Computed values

Q: What does r2SCAN meta-GGA give for Ga2PAs [Pmn21] (+2% biaxial strain in the (001) plane)?
A: The wavenumber of the lowest-lying optical phonon at the Brillouin zone centre (negative if imaginary) is 81.20 cm⁻¹, the mean high-frequency relative permittivity is 10.63 and the isotropically averaged refractive index n(λ → ∞) is 3.260.

Task: estimate the GFN1-xTB (tight binding) result for wurtzite InAs (under biaxial strain of +2% in the (0001) plane).
Answer: wavenumber of the lowest-lying optical phonon at the Brillouin zone centre (negative if imaginary) 19.95 cm⁻¹

Q: What does GGA-PBE give for tetragonal ordered Ge$_{0.5}$Si$_{0.5}$C [P$\bar{4}$m2] ((001) biaxial strain, ε$_∥$ = -2.25%, ε$_⊥$ = 0)?
A: The wavenumber of the lowest-lying optical phonon at the Brillouin zone centre (negative if imaginary) is 282.6 cm⁻¹ and the mean high-frequency relative permittivity is 7.363.

Q: What does SevenNet-0 (machine-learned potential) give for BaSrZrSnO6 [Pmmm]?
A: The wavenumber of the lowest-lying optical phonon at the Brillouin zone centre (negative if imaginary) is -76.84 cm⁻¹.

Task: estimate the r2SCAN meta-GGA result for a free-standing 2D crystal of ZrS$_2$ (in-plane ε$_{xx}$ = ε$_{yy}$ = -1.5%).
Answer: wavenumber of the lowest-lying optical phonon at the Brillouin zone centre (negative if imaginary) 162.2 cm⁻¹

Task: estimate the GGA-PBEsol result for sinoite (Si$_2$N$_2$O) ((001) biaxial strain, ε$_∥$ = -4.5%, ε$_⊥$ = 0).
Answer: wavenumber of the lowest-lying optical phonon at the Brillouin zone centre (negative if imaginary) 204.9 cm⁻¹, mean high-frequency relative permittivity 3.528 and isotropically averaged refractive index n(λ → ∞) 1.878
Experimentally, unstrained Si2N2O (Cmc21) has a refractive index of 1.74 (at 589 nm, least principal value).

Q: What does DFT-LDA give for Ga2S3 [Imm2]?
A: The wavenumber of the lowest-lying optical phonon at the Brillouin zone centre (negative if imaginary) is 79.62 cm⁻¹, the mean high-frequency relative permittivity is 6.564 and the isotropically averaged refractive index n(λ → ∞) is 2.562.
In experiments on Ga2S3 (γ, F-43m), the electronic permittivity is 5.8 (298 K, infrared reflectivity).

Q: What does MACE-MPA-0 (machine-learned potential) give for tetragonal Sr$_2$PbZrO$_6$ [P4/mmm]?
A: The wavenumber of the lowest-lying optical phonon at the Brillouin zone centre (negative if imaginary) is -92.96 cm⁻¹.